{"formula": "RuIr", "sg": "P-3m1", "case": "-3% biaxial strain in the (0001) plane", "xc": "DFT (PBEsol)", "mean Fermi velocity ⟨v_F⟩ [10⁵ m/s]": 5.415, "strain energy per atom [meV atom⁻¹]": 62.62, "mean in-plane stress (negative in compression) [GPa]": -26.20}
{"formula": "Mn3AuN", "sg": "P-4m2", "case": "-1.5% biaxial strain in the (110) plane", "xc": "DFT (PBEsol)", "V/N [Å³ per atom]": 11.5}
{"formula": "Ba2CdTe3", "sg": "Pnma", "experiment": "volume = 37.20 Å³/atom (293 K, diffraction)", "xc": "r2SCAN meta-GGA", "V/N [Å³ per atom]": 38.3}
{"formula": "Pd3Se7TaTe", "sg": "Pm", "case": "[001] axis strained uniaxially by +2.4%", "xc": "rVV10", "average DOS within approximately ±0.4 eV of the Fermi level [states/eV per atom]": 0.433, "strain energy per atom [meV atom⁻¹]": 1.945, "uniaxial tensile stress (negative in compression) [GPa]": 1.292}
{"formula": "Co5NiO8", "sg": "R3m", "xc": "PBE+U", "magnetization M [μ_B/atom]": 0.07}
{"formula": "F4Tl2Zn", "sg": "I4/mmm", "xc": "PET-MAD-S 1.6 (machine-learned potential)", "remark": "without LO-TO splitting", "ω_max(Γ) [cm⁻¹]": 383}
{"formula": "HfNbSn2TaZr", "sg": "Aem2", "xc": "HSE06 hybrid DFT", "average DOS within approximately ±0.4 eV of the Fermi level [states/eV per atom]": 0.420}
{"formula": "cubic perovskite NbO3Sr", "sg": "Pm-3m", "experiment": "NbO3Sr (Pnma): volume = 13.07 Å³/atom (diffraction)", "xc": "CHGNet 0.3.0 (machine-learned potential)", "V/N [Å³ per atom]": 13.7}
{"formula": "Mg5VO6", "sg": "C2/m", "xc": "r2SCAN meta-GGA", "Debye temperature Θ_D from the average sound velocity [K]": 896.6}
{"formula": "Co6Cu2IrRu6", "sg": "Cm", "case": "[001] axis strained uniaxially by -1.6%", "xc": "r2SCAN meta-GGA", "remark": "not the ground state", "average DOS within approximately ±0.4 eV of the Fermi level [states/eV per atom]": 1.005, "degree of spin polarisation around E_F [%]": -10.48, "largest single-site spin moment (m_max) [μ_B]": 2.045, "strain energy per atom [meV atom⁻¹]": 3.695, "uniaxial tensile stress (negative in compression) [GPa]": -5.770}
{"formula": "Cs2F5KOSn", "sg": "I4mm", "case": "[110] axis strained uniaxially by -2.4%", "xc": "HSE06 hybrid DFT", "unit cell dimension a [Å]": 6.509, "unit-cell edge length c [Å]": 9.428, "ρ [g/cc]": 4.446, "mean nearest-neighbour (NN) spacing [Å]": 2.293, "distance from tin to the closest atom in its first coordination shell [Å]": 1.898, "maximum first-shell Sn–neighbour separation r_max [Å]": 2.052}
{"formula": "AsAuSr", "sg": "P-6m2", "case": "+1.6% biaxial strain parallel to (0001)", "xc": "DFT-LDA", "average DOS within approximately ±0.2 eV of the Fermi level [states/eV per atom]": 0.039, "strain energy per atom [meV atom⁻¹]": 7.386, "mean in-plane stress (negative in compression) [GPa]": 3.191}
{"formula": "C14H14N4O4", "sg": "P-1", "case": "P = 2 GPa", "xc": "PET-MAD-S 1.6+D3(BJ) (machine-learned potential)", "lowest Γ-point phonon frequency excluding acoustic modes (imaginary reported as negative) [cm⁻¹]": 91.52}
{"formula": "orthorhombic perovskite BaO3Ti", "case": "+3% [010]/[100] shear strain", "experiment": "unstrained BaO3Ti (P4mm): band gap = 3.05 eV (ceramic, 298 K)", "xc": "HSE06 hybrid DFT", "theoretical VBM–CBM gap [eV]": 3.86}
{"formula": "Cl2FOP", "sg": "P2_1/c", "xc": "r²SCAN+D3(BJ)", "unit cell dimension a [Å]": 9.242, "unit-cell parameter b [Å]": 5.505, "unit-cell edge length c [Å]": 8.984, "ρ [g/cc]": 2.206, "mean nearest-neighbour (NN) spacing [Å]": 1.679, "β (conventional cell) [degrees]": 115.6}
{"formula": "CoPbS2", "sg": "P4/nmm", "xc": "HSE06 hybrid DFT", "magnetization M [μ_B/atom]": 0.25}
{"formula": "WFe3Ni4", "sg": "I4/mmm", "case": "at 8 GPa", "xc": "MS-PBEl", "average DOS within approximately ±0.2 eV of the Fermi level [states/eV per atom]": 0.530, "degree of spin polarisation around E_F [%]": 14.87, "largest single-site spin moment (m_max) [μ_B]": 2.734}
{"formula": "AgFeS2", "sg": "I-4", "experiment": "AgFeS2 (I-42d): volume = 20.62 Å³/atom (diffraction)", "xc": "DFT (PBEsol)", "V/N [Å³ per atom]": 19.5}
{"formula": "GaHf4V3", "sg": "Pmmm", "xc": "r2SCAN meta-GGA", "average DOS within approximately ±0.2 eV of the Fermi level [states/eV per atom]": 0.467, "degree of spin polarisation around E_F [%]": -72.03, "largest single-site spin moment (m_max) [μ_B]": 2.316}
{"formula": "HfO2TiZr2", "sg": "Pm", "case": "Pm configuration, 62% heteroatomic pairs", "xc": "HSE06 hybrid DFT", "theoretical VBM–CBM gap [eV]": 0.00}
{"formula": "CrCu3La2P4", "sg": "P-4m2", "case": "in the La2CrIr3P4 lattice", "xc": "DFT (PBEsol)", "degree of spin polarisation around E_F [%]": -8.45, "largest single-site spin moment (m_max) [μ_B]": 2.898}
{"formula": "AuPd7", "sg": "Fm-3m", "xc": "OFR2", "V/N [Å³ per atom]": 14.9}
{"formula": "C16H8Br2As2O2", "sg": "P2_1/c", "xc": "r²SCAN+D3(BJ)", "remark": "doubtful: the cells may differ in a second way, such as a distortion that only some of them made, so their differences needn't come from the stated change", "electron band mass [m_0]": 3.69}
{"formula": "ClLaSe", "sg": "Pnma", "xc": "SCAN", "theoretical VBM–CBM gap [eV]": 1.71}